compound & space group & system & functional & remark & highest zone-center phonon frequency [cm⁻¹] & measured \\
\hline
AgCuAl6 & P4/mmm & - & EAM (force field) & without LO-TO splitting & 286 & - \\
orthorhombic RuP$_4$ (ruthenium tetraphosphide) & C222$_1$, orthorhombic & - & GGA-PBEsol & without LO-TO splitting & 523 & - \\
tetragonal Ca$_3$LaFe$_4$C$_4$ & I4mm, tetragonal & - & HSE06 hybrid DFT & without LO-TO splitting & 705 & - \\
cubic Mg$_2$GeSe$_4$ & Fd$\bar{3}$m, cubic & pressure: 1.5 GPa & PET-MAD-S 1.6 (machine-learned potential) & without LO-TO splitting & 330 & - \\
cubic PtSi (platinum silicide) & Pm$\bar{3}$m, cubic & - & GGA-PBEsol & without LO-TO splitting & 116 & - \\
monoclinic SrCa$_2$Al$_2$As$_4$ & C2/m, monoclinic & - & PET-OMat-S (machine-learned potential) & without LO-TO splitting & 362 & - \\
Br$_{8}$HfTh & I-4m2 & on the lattice of HfThCl8 & r2SCAN meta-GGA & without LO-TO splitting & 279 & - \\
CoAl2 & Fm-3m & - & HSE06 hybrid DFT & without LO-TO splitting & 334 & - \\
wurtzite ZnS & P63mc & at 6 GPa & GGA-PBEsol & without LO-TO splitting & 370 & ZnS (F-43m) at ambient pressure: highest zone-centre phonon 276.9 cm⁻¹ (inelastic neutron scattering at room temperature) \\
cubic Nb$_3$WO$_8$ & Pm$\bar{3}$m, cubic & +2.4% uniaxial strain parallel to [111] & HSE06 hybrid DFT & without LO-TO splitting & 624 & - \\
trigonal GaAl$_2$PSb$_2$ & P3m1, trigonal & - & PET-OMAD-S (machine-learned potential) & without LO-TO splitting & 410 & - \\
rhombohedral CsRbHCl & R3m, rhombohedral & under biaxial strain of +1.6% in the (0001) plane & PET-OMat-S (machine-learned potential) & without LO-TO splitting & 492 & - \\
spinel cadmium indate & - & +1% uniaxial strain parallel to [001] & HSE06 hybrid DFT & without LO-TO splitting & 609 & - \\
InGa4P3Sb2 & R3m & +1.5% biaxial strain in the (0001) plane & PET-OMAD-S+D3(BJ) (machine-learned potential) & without LO-TO splitting & 359 & - \\
trigonal PbCdSSe & P3m1, trigonal & - & PET-OMAD-S (machine-learned potential) & without LO-TO splitting & 290 & - \\
scheelite-type yttrium orthovanadate & - & - & r2SCAN meta-GGA & without LO-TO splitting & 846 & highest zone-centre phonon 828 cm⁻¹ (Raman scattering) \\
rhombohedral BaTiP$_2$ & R$\bar{3}$m, rhombohedral & at the lattice parameters of BaZrP$_2$ & r2SCAN meta-GGA & without LO-TO splitting & 276 & - \\
rhombohedral K$_3$LuBr$_6$ & R3, rhombohedral & - & GGA-PBEsol & without LO-TO splitting & 165 & - \\
monoclinic NaLa$_2$RuO$_6$ & C2/m, monoclinic & - & r2SCAN meta-GGA & not the ground state; without LO-TO splitting & 701 & - \\
orthorhombic Ru$_2$AlNi & Pmm2, orthorhombic & - & MACE-MPA-0 (machine-learned potential) & without LO-TO splitting & 294 & - \\
monoclinic In$_2$PAs & P2$_1$/m, monoclinic & - & PET-OMAD-S (machine-learned potential) & without LO-TO splitting & 347 & - \\
rhombohedral La$_2$PSe & R$\bar{3}$m, rhombohedral & - & GGA-PBEsol & without LO-TO splitting & 266 & - \\
rhombohedral CaLaNO & R3m, rhombohedral & - & r2SCAN meta-GGA & without LO-TO splitting & 489 & - \\
Al2S2IBr & Cm & - & rVV10 & without LO-TO splitting & 462 & - \\
tetragonal Nb$_3$W$_2$ & I4/mmm, tetragonal & - & PET-OMat-S (machine-learned potential) & without LO-TO splitting & 234 & - \\
rhombohedral KSnAs & R3m, rhombohedral & - & MACE-MPA-0 (machine-learned potential) & without LO-TO splitting & 181 & - \\
GeBi2S2Te2 & R3m & - & r2SCAN+rVV10 & without LO-TO splitting & 243 & - \\
tetragonal BaIn$_2$Ga$_2$ & I4/mmm, tetragonal & pressure: 6 GPa & r2SCAN meta-GGA & without LO-TO splitting & 248 & - \\
hexagonal Ga$_2$TeSe & P$\bar{6}$m2, hexagonal & ε = +2.4% along [11$\bar{2}$0], all other strain components zero & r2SCAN+D3(BJ) & without LO-TO splitting & 295 & - \\
SnGe2Pb2 & Imm2 & - & r2SCAN meta-GGA & without LO-TO splitting & 229 & - \\
monoclinic Ga$_6$AsP$_2$Sb$_3$ & C2/m, monoclinic & - & r2SCAN meta-GGA & without LO-TO splitting & 256 & - \\
orthorhombic LuTaO$_4$ (lutetium tantalate) & Cmc2$_1$, orthorhombic & - & MACE-MPA-0+D3(BJ) (machine-learned potential) & without LO-TO splitting & 926 & - \\